Crystal; Space group; lab value; Functional; Remark; Result
orthorhombic ordered MgTe0.75S0.25; Pmm2; -; HSE06 hybrid DFT; -; "theoretical smallest direct band-gap energy Eg,dir 2.72 eV; theoretical band gap in the presence of spin-orbit coupling 2.54 eV"
cubic BaLa2O4; Fd-3m; -; HSE06 hybrid DFT; -; "theoretical smallest direct band-gap energy Eg,dir 4.86 eV; theoretical density 5.56 g/cm³; decomposition energy ΔEd (compound minus competing phases) -2 meV per atom"
monoclinic ordered Mg0.4Hg0.2Zn0.4Se; C2; -; HSE06 hybrid DFT; -; "theoretical smallest direct band-gap energy Eg,dir 2.29 eV; theoretical band gap in the presence of spin-orbit coupling 2.16 eV"
marcasite-type OsP2; Pnnm; band gap 1.2 eV (powder, 300 K, optical reflectance); HSE06 hybrid DFT; -; "theoretical smallest direct band-gap energy Eg,dir 1.86 eV; theoretical band gap in the presence of spin-orbit coupling 1.36 eV"
monoclinic AlTaO4; P2/c; -; HSE06 hybrid DFT; -; "theoretical smallest direct band-gap energy Eg,dir 5.54 eV; theoretical band gap in the presence of spin-orbit coupling 5.28 eV"
monoclinic LaTaO4; -; -; HSE06 hybrid DFT; -; "theoretical smallest direct band-gap energy Eg,dir 5.24 eV; theoretical band gap in the presence of spin-orbit coupling 5.08 eV; theoretical density 7.79 g/cm³; decomposition energy ΔEd (compound minus competing phases) -54 meV per atom"
rhombohedral Ag3BiTe3; R-3; -; HSE06 hybrid DFT; -; "theoretical smallest direct band-gap energy Eg,dir 1.40 eV; theoretical band gap in the presence of spin-orbit coupling 0.66 eV"
KZn4As2P; R-3m; -; HSE06 hybrid DFT; -; theoretical smallest direct band-gap energy Eg,dir 0.54 eV
trigonal Rb2In4O7; P-31m; -; HSE06 hybrid DFT; -; "theoretical smallest direct band-gap energy Eg,dir 3.06 eV; theoretical band gap in the presence of spin-orbit coupling 3.02 eV"
monoclinic ordered Sr0.75Ca0.25HfO3; Pm; -; HSE06 hybrid DFT; -; "theoretical smallest direct band-gap energy Eg,dir 5.92 eV; theoretical band gap in the presence of spin-orbit coupling 5.83 eV"
monoclinic Y2(CN2)3; C2/m; -; HSE06 hybrid DFT; -; "theoretical smallest direct band-gap energy Eg,dir 3.77 eV; theoretical band gap in the presence of spin-orbit coupling 3.56 eV"
orthorhombic CaPbAl4O8; Imm2; -; HSE06 hybrid DFT; -; theoretical smallest direct band-gap energy Eg,dir 5.25 eV
rhombohedral LiTbS2; R-3m; -; HSE06 hybrid DFT; 4f levels left out; "theoretical smallest direct band-gap energy Eg,dir 3.87 eV; theoretical band gap in the presence of spin-orbit coupling 2.78 eV"
monoclinic ordered Ba0.5Ca0.5Cl2; P2/c; -; HSE06 hybrid DFT; -; theoretical smallest direct band-gap energy Eg,dir 6.83 eV
monoclinic LiCaAlN2; P21/c; -; HSE06 hybrid DFT; -; theoretical smallest direct band-gap energy Eg,dir 4.04 eV
cubic Mg2Si; Fm-3m; smallest direct gap 2.27 eV (antifluorite, E0 transition at k = 0, tentative assignment, electroreflectance); HSE06 hybrid DFT; -; theoretical smallest direct band-gap energy Eg,dir 2.60 eV
Cu2HgSiTeS3; Cm; -; HSE06 hybrid DFT; -; "theoretical smallest direct band-gap energy Eg,dir 1.34 eV; theoretical band gap in the presence of spin-orbit coupling 1.24 eV; theoretical density 5.58 g/cm³; decomposition energy ΔEd (compound minus competing phases) 82 meV per atom"
Sc2GeTe4; C2/m; -; HSE06 hybrid DFT; -; "theoretical smallest direct band-gap energy Eg,dir 1.19 eV; theoretical band gap in the presence of spin-orbit coupling 0.57 eV"
trigonal Ga2Al4O9; P-3c1; -; HSE06 hybrid DFT; -; theoretical smallest direct band-gap energy Eg,dir 6.74 eV
triclinic Ag2Te4O11; P-1; -; HSE06 hybrid DFT; -; theoretical smallest direct band-gap energy Eg,dir 2.95 eV
tetragonal Cu2MnGeTe4; I-42m; -; r2SCAN meta-GGA; -; theoretical smallest direct band-gap energy Eg,dir 0.28 eV
perovskite CdHfO3; -; -; HSE06 hybrid DFT; -; "theoretical smallest direct band-gap energy Eg,dir 4.05 eV; theoretical band gap in the presence of spin-orbit coupling 4.04 eV"
orthorhombic Tl3TaSe2S2; Fmm2; -; HSE06 hybrid DFT; -; theoretical smallest direct band-gap energy Eg,dir 2.56 eV
NiPtF6; R-3; -; HSE06 hybrid DFT; -; theoretical smallest direct band-gap energy Eg,dir 4.33 eV
SrAlTaO5; C2/c; -; HSE06 hybrid DFT; -; "theoretical smallest direct band-gap energy Eg,dir 5.63 eV; theoretical band gap in the presence of spin-orbit coupling 5.47 eV"
LaAgOS; P4/nmm; -; r2SCAN meta-GGA; -; theoretical smallest direct band-gap energy Eg,dir 1.77 eV
triclinic AgBrF5; P-1; -; HSE06 hybrid DFT; -; theoretical smallest direct band-gap energy Eg,dir 2.50 eV
AlGe; Pnnm; -; r2SCAN meta-GGA; -; theoretical smallest direct band-gap energy Eg,dir 0.29 eV
cubic Tl3LaO6; Ia-3; -; HSE06 hybrid DFT; -; "theoretical smallest direct band-gap energy Eg,dir 1.33 eV; theoretical band gap in the presence of spin-orbit coupling 1.29 eV"
orthorhombic AgHg2BS4; Pmn21; -; HSE06 hybrid DFT; -; "theoretical smallest direct band-gap energy Eg,dir 1.70 eV; theoretical band gap in the presence of spin-orbit coupling 1.69 eV"
rhombohedral NaNdO2; R-3m; -; HSE06 hybrid DFT; 4f levels left out; "theoretical smallest direct band-gap energy Eg,dir 5.58 eV; theoretical band gap in the presence of spin-orbit coupling 5.53 eV"
rhombohedral LuZnFeO4; R3m; -; r2SCAN+U; -; theoretical smallest direct band-gap energy Eg,dir 2.07 eV